Simulation summary

1T-tin disulfide, -0.8% biaxial strain in the (0001) plane; PBE+D3; calculated minimum direct energy gap: 1.837 eV; vs measured: unstrained SnS2 (CdI2 type, P-3m1): smallest direct gap 2.88 eV (single crystal, forbidden direct transitions, optical absorption)
CuFePt$_{3}$Ni$_{3}$ (space group P$\bar{4}$m2); DFT (PBE); theoretical density: 13.99 g/cm³; average distance from each atom to its closest neighbor: 2.592 angstrom; unit-cell edge length a: 3.721 angstrom; c: 7.551 angstrom; mean distance d$_{avg}$ of the 12 nearest atoms from the Cu site: 2.693 angstrom
quartz-type beryllium fluoride (space group P3$_{1}$21); DFT (PBE) (remark: doubtful); direction-averaged hole mass m$_{h}$ (harmonic mean): 6.444 m0
BaCu$_{3}$O$_{4}$ (space group Cmmm), +2% biaxial strain in the (001) plane; PET-OMat-S (machine-learned potential); mean atomic volume: 15.8 Å³ per atom; vs measured: unstrained BaCu3O4 (Cmmm): volume 14.80 Å³/atom (diffraction)
FeNi$_{3}$ (space group Cmmm); DFT (PBE); N(E) within ~0.2 eV of E$_{F}$: 1.023 states/eV per atom; average v$_{F}$: 2.840 10⁵ m/s; DOS spin polarization near E$_{F}$: -68.54 %; maximum site-projected spin moment: 2.677 μ_B; vs measured: FeNi3 (phase not stated): ordered moment 2.91 μB (for Fe)
Ge$_{2}$STe (space group Cm), +2.4% uniaxial strain along [100], other dimensions held; rev-vdW-DF2 (remark: doubtful); direction-averaged hole mass m$_{h}$ (harmonic mean): 0.293 m0
fluorite-type PtGa$_{2}$; PET-OMAD-S (machine-learned potential); ΔH$_{f}$: -0.57 eV atom⁻¹
gallium vanadate (GaVO$_{4}$) (space group Cmmm); DFT (PBE); m$_{e}$*: 0.73 m0
PtAuSn8 (space group C222); PET-OMAD-S (machine-learned potential); Hill-averaged shear modulus G$_{H}$: 13.50 GPa; isotropic Young's modulus in the Voigt–Reuss–Hill (VRH) scheme: 37.79 GPa
Sn$_{2}$Ge$_{2}$SSe$_{3}$ (space group Pm); GW (G0W0@PBEsol); calculated bandgap energy: 0.81 eV
GeSc2Se2Te2 (space group I-4m2), +1.5% biaxial strain in the (001) plane; optB88-vdW; calculated bandgap energy: 0.21 eV
Ge$_{3}$Si$_{7}$ (space group Imm2), -0.8% biaxial strain in the (001) plane; PET-MAD-S 1.6 (machine-learned potential); strain energy: 1.193 meV/atom; mean biaxial stress (tension positive): -1.152 GPa
HfSSe (space group P2$_{1}$/m); optB88-vdW; ΔH$_{f}$: -1.66 eV atom⁻¹
HfVO$_{4}$ (space group Cm); PW91; maximum site-projected spin moment: 0.975 μ_B
Ti3C2Ge (space group P63/mmc), +1.6% biaxial strain in the (0001) plane; PET-OMAD-S (machine-learned potential); mean atomic volume: 12.3 Å³ per atom
CoPd$_{2}$Au$_{2}$Cu (space group Pm), +1% biaxial strain in the (001) plane; EAM (force field); strain energy: 2.223 meV/atom; mean biaxial stress (tension positive): 2.372 GPa
half-Heusler MgAuSn (space group F-43m); PET-OMAD-S (machine-learned potential) (remark: without LO-TO splitting); maximum zone-center phonon frequency (no LO-TO splitting): 212 cm^-1
W3Re (space group Pm-3n); DFT (PBEsol); N(E) within ~0.2 eV of E$_{F}$: 0.842 states/eV per atom
HfZrTi$_{2}$Se$_{8}$ (space group P2/m); optB88-vdW; ΔH$_{f}$: -1.29 eV atom⁻¹
Ag$_{3}$Cu$_{2}$Cl$_{5}$ (space group C2/m); SevenNet-l3i5 (machine-learned potential); ΔH$_{f}$: -0.43 eV atom⁻¹
Ta$_{3}$Mo$_{5}$ (space group Pmmm); MS2; ΔH$_{f}$: -0.12 eV atom⁻¹
H2ZnO2, sheet, +1% biaxial strain in its plane; PBE+D3 (remark: without LO-TO splitting); maximum zone-center phonon frequency (no LO-TO splitting): 3687 cm^-1
SnGeO$_{4}$ (space group Cmmm); DFT (PBE); Debye characteristic temperature from elastic data: 585.6 K
PdCd$_{3}$ (space group Pm$\bar{3}$m); LAK; average v$_{F}$: 11.99 10⁵ m/s